Simulation summary

We ran r²SCAN+rVV10 on orthorhombic aluminum tungstate and found that its energy of formation is -2.60 eV/atom.

When γ-CuI (F-43m) is calculated with SCAN, the energy of formation is -0.14 eV/atom. When it is measured, the formation enthalpy is -67.8 kJ/mol (marshite, 298 K).

We ran HSE06, corrected for spin-orbit coupling on pyrite-type osmium diselenide and found that its energy of formation is -0.34 eV/atom. Measurements on it find a formation enthalpy of -28.7 kcal/mol, or -0.415 eV/atom (298 K).

We ran optB86b-vdW on alpha-nickel(II) sulfide (#194) and found that its energy of formation is -0.35 eV/atom. As measured, it has a formation enthalpy of -92.8 kJ/mol (NiAs type, 298 K).

When Ti3AlC2 (P63/mmc) is calculated with MS2, the energy of formation is -0.84 eV/atom.

When rutile tin dioxide (#136) is calculated with revPBE+D3, the energy of formation is -1.64 eV/atom. Experiment gives it a formation enthalpy of -138.8 kcal/mol, or -2.006 eV/atom (rutile).

When YbPO4 (I41/amd) is calculated with B3LYP, the energy of formation is -3.02 eV/atom. Experiment gives it a formation enthalpy of -1937 kJ/mol, or -3.346 eV/atom (powder, 298 K, oxide-melt drop solution calorimetry).

When CaPtO3 (Cmcm) is calculated with optB86b-vdW, the energy of formation is -1.78 eV/atom.

When C15 NbCr2 (Fd-3m) is calculated with MS2, the energy of formation is 0.11 eV/atom. As measured, it has a formation enthalpy of -20.9 kJ/mol (cubic, 298 K).

We ran LAK on Cs2HgSn3S8 (#19) and found that its energy of formation is -0.71 eV/atom.

We ran LDA on Rb2AgVS4 (Fddd) and found that its energy of formation is -0.99 eV/atom.

When C15 NbCo2 is calculated with B3LYP, the energy of formation is 0.02 eV/atom. In experiments on NbCo2 (Fd-3m), the formation enthalpy is -13.7 kcal/mol, or -0.198 eV/atom (298 K).

We ran r²SCAN on Sr2Bi2O5 (#62) and found that its energy of formation is -2.12 eV/atom.

We ran r²SCAN0 on Ba9SrTi10O30 (P4) and found that its energy of formation is -3.46 eV/atom.

We ran HSE06, corrected for spin-orbit coupling on monoclinic TlGaSe2 (C2/c) and found that its energy of formation is -0.64 eV/atom.

We ran r²SCAN on CeWO4Cl (#7) and found that its energy of formation is -2.85 eV/atom.

We ran r²SCAN0 on corundum-type Mg4Nb2O9 and found that its energy of formation is -3.04 eV/atom. As measured, Mg4Nb2O9 (P-3c1) has a formation enthalpy of -4424 kJ/mol (powder, DSC heat of reaction of MgO with Nb2O5).

When Ba3Sr2Ti5O15 (C2/m) is calculated with optB88-vdW, the energy of formation is -3.45 eV/atom.

We ran SCAN on Cs2ZnGe3S8 (#14) (remark: it relaxed far from the starting structure) and found that its energy of formation is -0.85 eV/atom.

We ran revPBE+D3 on K3B6O10Cl (R3m) and found that its energy of formation is -2.34 eV/atom.

We ran BLYP on antifluorite lithium selenide and found that its energy of formation is -1.40 eV/atom. Measurements on Li2Se (Fm-3m) find a formation enthalpy of -420 kJ/mol (298 K, thermochemical tables).

When tetragonal tungsten disilicide (#139) is calculated with PBEsol, the energy of formation is -0.45 eV/atom. Experiment gives WSi2 (I4/mmm) a formation enthalpy of -92 kJ/mol (MoSi2-type, C11b, 298 K).

We ran PBE on CrF2 (chromium(II) fluoride) (#14) and found that its energy of formation is -2.21 eV/atom. Measurements on it find a formation enthalpy of -754 kJ/mol (monoclinic).

When Ir2S3 (iridium(III) sulfide) (#60) is calculated with LAK, the energy of formation is -0.49 eV/atom. Experimentally, Ir2S3 (Pbcn) has a formation enthalpy of -234 kJ/mol.

When half-Heusler HfPtSn is calculated with SCAN, the energy of formation is -1.24 eV/atom.

We ran PET-OMATPES (a learned potential that was trained on r²SCAN), at its own relaxed structure and not DFT's on LaB4 (lanthanum tetraboride) (#127) and found that its energy of formation is -0.64 eV/atom.

When zirconium tin carbide MAX phase (#194) is calculated with PBE+D3, the energy of formation is -0.87 eV/atom.

When tetragonal triuranium silicide is calculated with PBEsol, the energy of formation is -0.25 eV/atom. Experimentally, it has a formation enthalpy of -22 kcal/mol (298 K).

When SnF4 (tin(IV) fluoride) (#139) is calculated with HSE06, the energy of formation is -2.48 eV/atom. Experiment gives it a formation enthalpy of -1188 kJ/mol (298.15 K).

When rock-salt SnTe (Fm-3m) is calculated with B3LYP, the energy of formation is -0.23 eV/atom. Measurements on it find a formation enthalpy of -61.1 kJ/mol, or -0.317 eV/atom (cubic).

When YbTe (Fm-3m) is calculated with revTPSS, the energy of formation is -1.61 eV/atom.

When TlCr5Se8 (#12) is calculated with r²SCAN, the energy of formation is -0.83 eV/atom.